Computed values

MgPt2Sn2 in Pmmn by DFT (r2SCAN) -> formation energy per atom -0.63 eV atom⁻¹
RbPO3 (rubidium polyphosphate) in P21/c by DFT (r2SCAN) -> formation energy per atom -2.45 eV atom⁻¹; vs experiment: formation enthalpy = -1237 kJ/mol (298.15 K, National Bureau of Standards evaluation of decomposition pressures)
intermetallic MgZr2Cu3 in P-3m1 by DFT (r2SCAN) -> formation energy per atom -0.14 eV atom⁻¹
strontium palladium gallium germanide (SrPdGaGe2) in I-4m2 by DFT (r2SCAN) -> formation energy per atom -0.57 eV atom⁻¹
intermetallic La2Mg3Cu9 in C222 by DFT (r2SCAN) -> formation energy per atom -0.13 eV atom⁻¹
Sr7CaCo2Fe6O24 in Amm2 by r2SCAN+U -> formation energy per atom -2.13 eV atom⁻¹
intermetallic La2AgGa10 in I4/mmm by DFT (r2SCAN) -> formation energy per atom -0.45 eV atom⁻¹
Pd2PTe2 in P63/mmc by r2SCAN+rVV10 -> formation energy per atom -0.24 eV atom⁻¹
RbAs2F7 in P1 by DFT (r2SCAN) -> formation energy per atom -2.44 eV atom⁻¹
zinc palladium chloride (ZnPdCl5) in C2/c by DFT (r2SCAN) -> formation energy per atom -0.89 eV atom⁻¹
barium palladium oxide (BaPdO3) in P63mc by DFT (r2SCAN) -> formation energy per atom -1.65 eV atom⁻¹
apatite-type barium fluoride phosphate by DFT (r2SCAN) -> formation energy per atom -3.23 eV atom⁻¹
La6CoPt2 in P21/c by DFT (r2SCAN) -> formation energy per atom -0.60 eV atom⁻¹
barium gallium iodide (Ba6GaI5) in C2/m by r2SCAN+rVV10 -> formation energy per atom -1.45 eV atom⁻¹
Cu5AsBr12 in C2/m by r2SCAN+U+rVV10 -> formation energy per atom -0.44 eV atom⁻¹
sodium technetium fluoride (NaTcF6) in P312 by DFT (r2SCAN) -> formation energy per atom -2.55 eV atom⁻¹
lanthanum beryllium scandium sulfide (La3BeScS7) in P63 by DFT (r2SCAN) -> formation energy per atom -2.19 eV atom⁻¹
lanthanum rhodium iridium antimonide (La2Rh4IrSb3) in P-4m2 by DFT (r2SCAN) -> formation energy per atom -0.78 eV atom⁻¹
Hg5InI in Imm2 by DFT (r2SCAN) -> formation energy per atom -0.10 eV atom⁻¹
TiCoIrSi in F-43m by DFT (r2SCAN) -> formation energy per atom -0.79 eV atom⁻¹
Mo4Rh3Pt2 in C2/m by DFT (r2SCAN) -> formation energy per atom -0.23 eV atom⁻¹
GeSe (germanium monoselenide) in I4/m by r2SCAN+rVV10 -> formation energy per atom -0.12 eV atom⁻¹; vs experiment: GeSe (Pnma): formation enthalpy = -50.3 kJ/mol (298.15 K)
EuYbH2Br2 in P4mm by DFT (r2SCAN) -> formation energy per atom -1.50 eV atom⁻¹
AcCdSbO in P4/nmm by DFT (r2SCAN) -> formation energy per atom -1.94 eV atom⁻¹
cesium lead indium bromide (CsPb2InBr8) in P-1 by r2SCAN+rVV10 -> formation energy per atom -1.21 eV atom⁻¹
magnesium gallium nitride (Mg6Ga2N) in Fm-3m by DFT (r2SCAN) -> formation energy per atom -0.31 eV atom⁻¹
sodium thallium silver fluoride (NaTl2AgF6) in R3 by DFT (r2SCAN) -> formation energy per atom -2.01 eV atom⁻¹
Rb2UOS3 in Immm by r2SCAN+rVV10 -> formation energy per atom -1.86 eV atom⁻¹
TiTa2Ge6 in C222 by DFT (r2SCAN) -> formation energy per atom -0.28 eV atom⁻¹
intermetallic Ba8IrPt2In in P2/m by DFT (r2SCAN) -> formation energy per atom -0.47 eV atom⁻¹
PdPtZnIn in F-43m by DFT (r2SCAN) -> formation energy per atom -0.55 eV atom⁻¹
intermetallic Y3Pd4Ga2 in C2/m by DFT (r2SCAN) -> formation energy per atom -0.89 eV atom⁻¹